compound	space group	system	theory	remark	result	measured
rhombohedral Sc3N2	R-3m	-	N12	-	lowest optical-branch frequency at the BZ center (negative for an imaginary mode) 146.4 1/cm	-
orthorhombic BaMg2O3	Immm	(100)-plane biaxial strain: +0.8%	r²SCAN	-	cell volume per atom 13 Å^3/atom	-
tetragonal Bi2O2Se	I4/mmm	(100)-plane biaxial strain: +3%	HSE	-	lattice parameter c 12.61 Å; density 9.186 g/cm^3; ⟨d_NN⟩ 2.507 Å; minimum first-shell distance around O 2.298 Å; maximum first-shell O–neighbour separation r_max 2.347 Å; out-of-plane strain ε_⊥ for the (100) orientation -1.986 %	unstrained Bi2O2Se (tetragonal layered, I4/mmm): a = 3.88, c = 12.16 Å
cubic BeNbOsGa	F-43m	-	PBEsol+DMFT	-	largest persistent d-electron local moment in the paramagnet 0.036 Bohr magnetons; largest instantaneous d-shell magnetic moment 1.678 Bohr magnetons	-
rhombohedral Sr3Sc4O9	R3	-	r2SCAN+D3(BJ)	-	mean electronic dielectric constant ε_∞ 4.009; isotropically averaged refractive index n(λ → ∞) 2.002; birefringence (n_e − n_o) 0.045	-
cubic Li2PtAl	F-43m	-	BLYP	-	electronic density of states near the Fermi level (within about 0.2 eV) 0.357 states/eV per atom; average electron speed at the Fermi level 8.254 10⁵ m/s; orientationally averaged unscreened plasma frequency 7.068 eV; orientationally averaged ρλ figure of merit 9.026 10⁻¹⁶ Ω m²	-
K2Ga2S2TeSe	Pm	-	PET-MAD-S 1.6 (machine-learned potential)	-	ΔE_f -0.9 eV/atom	-
tetragonal CaScS2	P4/mmm	-	PET-MAD-S 1.6 (machine-learned potential)	without LO-TO splitting	highest optical phonon frequency at Γ 332 1/cm	-
hexagonal WSi2	-	-	HSE	-	ΔE_f -0.3 eV/atom	WSi2 (I4/mmm): formation enthalpy = -22.4 kcal/mol (298 K)
cubic ScAgCuSn	F-43m	-	GGA-PBEsol	-	ΔE_f -0.3 eV/atom	-
AgGaTe2	I-42d	+1.2% shear strain between [100] and [001]	DD-RSH-CAM	-	calculated band gap 1.3 eV	unstrained AgGaTe2 (I-42d): band gap = 1.32 eV
rhombohedral RbLi2AsBr6	R-3	-	PET-OMAD-S (machine-learned potential)	-	ΔE_f -1.3 eV/atom	-
tetragonal Sr2PdH4	I4/mmm	-	GGA-PBEsol	-	calculated band gap 1.0 eV	-
ZnAgRhH6	F-43m	-	optB88-vdW	-	ΔE_f 0.2 eV/atom	-
tetragonal La2PdZnAs2O2	P-4m2	-	PBEsol+DMFT	-	largest persistent d-electron local moment in the paramagnet 0.056 Bohr magnetons; largest instantaneous d-shell magnetic moment 0.768 Bohr magnetons; quasiparticle mass enhancement 1.024	-
LaGaGe	P6/mmm	-	r²SCAN	-	ρ_ph(300 K) in the ab plane 52.42 uOhm cm; phonon-induced electrical resistivity in the c direction at 300 K 82.61 uOhm cm; electron-phonon mass enhancement parameter λ 0.527; mean free path of electrons at 300 K 5.459 nm	-
monoclinic MgHgCd2Te4	Cm	-	GW (G₀W₀@r2SCAN)	-	calculated band gap 1.4 eV	-
Cu3Au-type VIr3	-	at p = 6 GPa	HSE12+SOC	-	cell volume per atom 13 Å^3/atom	VIr3 (Pm-3m) at ambient pressure: volume = 13.83 Å³/atom (diffraction)
thortveitite-type In2Si2O7	-	-	r2SCAN+D3(BJ)	-	cell volume per atom 12 Å^3/atom	volume = 11.89 Å³/atom (300 K, diffraction)
BaAl3Si	I4mm	-	r²SCAN	-	electronic density of states near the Fermi level (within about 0.2 eV) 0.311 states/eV per atom; orientationally averaged unscreened plasma frequency 4.283 eV; ab-plane unscreened plasma frequency 4.924 eV; c-axis Drude plasma frequency 2.555 eV; orientationally averaged ρλ figure of merit 20.74 10⁻¹⁶ Ω m²; resistivity–mean free path product in the basal plane 16.48 10⁻¹⁶ Ω m²	-
tetragonal NiMgZn5	P4/mmm	-	PBEsol+DMFT	-	largest persistent d-electron local moment in the paramagnet 0.038 Bohr magnetons; largest instantaneous d-shell magnetic moment 0.851 Bohr magnetons; quasiparticle mass enhancement 1.063	-
orthorhombic In4AlP4As	Imm2	(010) biaxial strain, ε_∥ = +3%, ε_⊥ = 0	GGA-PBEsol	-	calculated band gap 0.3 eV	-
monoclinic TaV3CN	Cm	-	PET-OMat-S (machine-learned potential)	-	G_Hill 108.1 GPa; aggregate Young's modulus Y (VRH) 279.9 GPa; ν (Hill average) 0.295; aggregate compressional wave velocity V_P 6.585 km/s; transverse acoustic velocity v_T in polycrystalline form 3.549 km/s; Debye temperature (elastic) 521.0 K	-
monoclinic Zn3STe2	Cc	-	LDA	doubtful: it includes the strain energy of another functional's geometry	ΔE_f -0.6 eV/atom	-
monoclinic Cs6Au2IBr3	C2	-	LDA	-	calculated band gap 3.2 eV	-
monoclinic Sn2Te5	C2/m	-	GGA-PBEsol	-	cell volume per atom 33 Å^3/atom	-
orthorhombic ZnSiO3	Amm2	constrained to the ZnGeO3 lattice	GGA-PBEsol	without LO-TO splitting	highest optical phonon frequency at Γ 906 1/cm	-
SrTiSi2O7	Cmcm	-	r2SCAN+D3(BJ)-ATM	-	ε(0) 9	-
orthorhombic S	Cmcm	-	optB86b-vdW	-	cell volume per atom 24 Å^3/atom	S (Fddd): volume = 25.76 Å³/atom (298 K, diffraction)
tetragonal BaCoNiSb2	I-4m2	-	r²SCAN	-	ΔE_f -0.5 eV/atom	-
orthorhombic Y2ZnAl	Amm2	-	rev-vdW-DF2	-	calculated band gap 0.0 eV	-
monoclinic AgZn2Al3	P2/m	-	AM05	-	electronic density of states near the Fermi level (within about 0.4 eV) 0.314 states/eV per atom	-